Computed values

Compound  Space group  System  Method  Remark  V/N [A^3/atom]  lab value
Al2Hf6O  P-3m1  -  r2SCAN  -  18.3  -
VPt4S3Se7  P3m1  -  r2SCAN+D3(BJ)  -  20.2  -
Ti5Co2  C2/c  at 5 GPa  HSE06  doubtful: the cell's symmetry or starting geometry may have kept it from a lower structure  14.6  -
IrGe  Pnma  -  PET-OMAD-S (machine-learned potential)  -  15.4  volume 15.37 Å³/atom (diffraction)
In2Ge2O7  Fd-3m  (111) plane strained biaxially by -1.5%  HSE06  -  10.3  unstrained In2Ge2O7 (C2/m): volume 12.54 Å³/atom (diffraction)
C5FeSe5  C2/c  -  rVV10  -  24.3  -
Mo2ZrS8  C2/m  -  rev-vdW-DF2  -  22.3  -
WNbNaO6  P-42_1m  (001) plane strained biaxially by -0.5%  PET-MAD-S 1.6 (machine-learned potential)  -  12.3  -
LaWO4  C2/c  +1% biaxial strain in the (010) plane  PBEsol  -  13.5  -
VSiC2  R3m  -  PET-OMat-S (machine-learned potential)  -  11.1  -
Sn3Ge7  I-4m2  -  r2SCAN  -  26.4  -
Zn3Pd2  P-3m1  (0001) plane strained biaxially by +1%  TM  -  15.8  -
Nb2Mg4S9  P6_3/m  -  PBEsol  -  20.2  -
GaInAs2  P4/mmm  -  PET-OMat-S (machine-learned potential)  -  21.8  -
ZnPt4Zr2Mg  R-3m  -  PET-OMat-S (machine-learned potential)  -  17.2  -
ZnSiPBi  Cc  -  PBEsol+D3(BJ)  -  22.8  -
Co4Si  I4/m  spins ferromagnetic  PBEsol  -  10.3  -
In2NaI3  Immm  -  LDA  -  35.9  -
kyanite (Al2SiO5)  -  (001) plane strained biaxially by -1%  PBEsol  -  9.1  unstrained Al2SiO5 (P-1): volume 9.14 Å³/atom (diffraction)
Ni7AuAl4  Pm  -  MACE-MPA-0 (machine-learned potential)  -  12.2  -
SrHfN2O8  P-3  -  PBEsol  -  11.4  -
Ba2La2Cu2Se3S3  Pm  -  PBEsol  -  26.8  -
Y5LiIn4  P4/mmm  +1.6% uniaxial strain along [100]  r2SCAN  -  26.3  -
GePBr  P6_3mc  under an applied pressure of 1 GPa  r2SCAN+D3(BJ)  -  22.5  -